## lithium sulfide (LiS) in P-1, #2
B1WC results
computed energy band gap: 2.72 eV

## francium potassium yttrium bromide (Fr2KYBr6) in Fm-3m, #225
r2SCAN+SOC results
directional harmonic mean hole mass ⟨1/mh*⟩⁻¹: 1.850 m_e

## mercury zinc telluride (Hg3ZnTe4) in Amm2, #38
PET-OMat-S (machine-learned potential) results
ΔHf: -0.22 eV per atom

## intermetallic Mo2AlRh in Pmm2, #25
vdW-DF2 results
remark: doubtful: it includes the strain energy of another functional's geometry
ΔHf: -0.09 eV per atom

## intermetallic Sr6Ir3ZnCd2 in Cm, #8
HSE06 hybrid DFT results
density of states N(E) averaged over approximately EF ± 0.4 eV: 0.523 states/eV per atom
energy of mixing ΔE_mix (reference states: Sr2IrZn and Sr2IrCd, both in space group R3m): -2.318 meV per atom

## silver copper gold antimonide (Ag4Cu3AuSb4) in I-42m, #121
PET-MAD-S 1.6 (machine-learned potential) results
ΔHf: 0.08 eV per atom

## Ga3BP4 in Cm
r2SCAN meta-GGA results
B0: 99 GPa

## zirconium ruthenium silicide (ZrRu2Si) in Fm-3m, #225, -3% uniaxial deformation along [001]
r2SCAN meta-GGA results
remark: doubtful: the gap is so narrow that the bands may be crossed or inverted
computed min. direct gap: 0.232 eV

## rubidium aluminum hydride (Rb2AlH5) in P4/mmm, #123
HSE06 hybrid DFT results
me*: 0.50 m_e

## hafnium titanium nitride (Hf2TiN2) in R-3m, #166
r2SCAN+rVV10 results
ΔHf: -1.68 eV per atom

## AlGaHgSeTe3 in P1, #1
HSE06 hybrid DFT results
computed energy band gap: 1.59 eV

## V10CuAg in C2/m
PET-MAD-S 1.6 (machine-learned potential) results
remark: doubtful: the cell and its end members may not have kept one structure
energy of mixing ΔE_mix (reference states: V5Ag and V5Cu, both in space group Cmmm): 11.06 meV per atom

## H2HfSe in I4mm, #107
TASK results
computed min. direct gap: 1.942 eV

## LiNaO4Te in I-4, #82, +0.8% uniaxial deformation along [110]
GW (G₀W₀@HSE06) results
computed min. direct gap: 7.119 eV

## W2Ge in P-3m1
r2SCAN+rVV10 results
V/N: 15.8 Å^3/atom

## In5AlP4Bi2 in P3m1
DFT-LDA results
V/N: 27.5 Å^3/atom

## Mg2SeTe in I-42d, #122, under biaxial strain of +1.5% in the (100) plane
WC results
strain energy per atom: 1.398 meV per atom
mean in-plane stress (negative in compression): 0.500 GPa

## intermetallic NiIn2 in Fm-3m, #225
r2SCAN-L results
ΔHf: -0.17 eV per atom

## strontium palladium chloride (SrPdCl4) in I4/mcm, #140
HSE06 hybrid DFT results
V/N: 25.8 Å^3/atom

## SrAl2S4 in I422, +0.8% biaxial strain in the (110) plane
r2SCAN+D3(BJ) results
strain energy per atom: 0.968 meV per atom
mean in-plane stress (negative in compression): 0.831 GPa

## Ag2AlInS2Se2 in P1, #1
MACE-MPA-0 (machine-learned potential) results
remark: without LO-TO splitting
highest phonon wavenumber at q = 0 (without LO–TO splitting): 394 cm-1

## titanium cobalt germanide (TiCoGe) in P-62m, #189, -2.4% uniaxial deformation along [11-20]
r2SCAN meta-GGA results
remark: without LO-TO splitting
highest phonon wavenumber at q = 0 (without LO–TO splitting): 326 cm-1

## intermetallic NiAl in P213, #198
DFT (PBEsol) results
Poisson's ratio (Hill): 0.280
polycrystalline longitudinal elastic wave velocity vl: 6.881 km/s
vt (polycrystal): 3.805 km/s
θD from elastic constants: 551.5 K
observed: NiAl (Pm-3m): Poisson's ratio = 0.31 (single crystal, aggregate average of measured single-crystal constants)

## intermetallic TiTaNb2 in F-43m, #216, keeping the TiTaW2 lattice
TPSS results
density of states N(E) averaged over approximately EF ± 0.2 eV: 1.635 states/eV per atom
Fermi velocity averaged over the Fermi surface: 4.456 10⁵ m/s

## AuLaSSrTe2 in Cmcm, #63, (001)-plane biaxial strain: +1.6%, cell clamped out of plane
r2SCAN meta-GGA results
remark: doubtful
mean high-frequency relative permittivity: 8.163
directionally averaged long-wavelength refractive index: 2.857

## B19′ NiTi, [100] axis strained by +2%, remaining dimensions unchanged
DFT (PBEsol) results
density of states N(E) averaged over approximately EF ± 0.2 eV: 0.727 states/eV per atom
Fermi velocity averaged over the Fermi surface: 2.113 10⁵ m/s
strain energy per atom: 3.568 meV per atom
uniaxial normal stress (compression negative): 3.899 GPa

## rubidium copper selenide (RbCuSe) in P-6m2, #187
r2SCANh results
computed min. direct gap: 1.178 eV

## scandium silver selenide (ScAgSe2) in P-421m, #113
RS-DDH results
computed energy band gap: 1.19 eV

## Fr4S5Se in Cm, #8
DFT (PBEsol) results
me*: 0.61 m_e

## Ga6PSb5 in P3m1, #156
DFT (PBEsol) results
modulus of rigidity (Hill average): 31.84 GPa
Young's modulus E in the Hill approximation: 79.99 GPa
single-crystal elastic constant C11: 100.1 GPa
single-crystal elastic constant C12: 37.29 GPa
single-crystal elastic constant C13: 23.92 GPa
single-crystal elastic constant C33: 121.8 GPa

## Ba2PbSiZn2 in P-6m2, #187
r2SCAN meta-GGA results
lowest optical-branch frequency at the BZ center (negative for an imaginary mode): 45.65 cm-1

## MoReS3Te in P3m1, #156
r2SCAN+D3(BJ) results
remark: without LO-TO splitting
highest phonon wavenumber at q = 0 (without LO–TO splitting): 461 cm-1